Compound & Space group & Case & Functional & Remark & Result & lab value \\
\hline
Au4NF & P-43m, no. 215 & - & PBEsol & - & mass per unit volume 12.52 g/cm³ & - \\
CuMnSb & I-4m2, no. 119 & (110) biaxial strain, ε∥ = +2.25%, ε⊥ = 0 & PBEsol & - & average distance from each atom to its closest neighbor 2.627 Å; d_min(Cu–first shell) 2.627 Å; maximum distance from Cu to its first-shell neighbors 2.627 Å & - \\
RbNaBeF4 & P6_3, no. 173 & lattice fixed to that of KNaBeF4 & r2SCAN & - & CBM effective mass 0.62 m_e & - \\
manganese difluoride & - & 2D form & PBE & without LO-TO splitting & ω_max(Γ) 364 cm-1 & - \\
Ho2MnRu4Ga9 & I4/mmm, no. 139 & - & PBE & - & length of lattice vector a 6.186 Å; c-axis lattice parameter 13.35 Å & - \\
ordered In0.5Ga0.5Sb & P3m1, no. 156 & - & SevenNet-l3i5 (machine-learned potential) & - & ΔEf -0.11 eV atom⁻¹ & - \\
diamond-cubic germanium & Fd-3m, no. 227 & - & SevenNet-l3i5 (machine-learned potential) & without LO-TO splitting & ω_max(Γ) 224 cm-1 & highest zone-centre phonon 300.5 cm⁻¹ (diamond cubic, 300 K, micro-Raman spectroscopy) \\
ordered Cd0.25Zn0.75Se & Amm2, no. 38 & - & PW91 & - & theoretical lowest direct bandgap 0.949 eV & Cd0.25Zn0.75Se (alloy, F-43m): band gap 2.46 eV (film, 15 K, photoluminescence) \\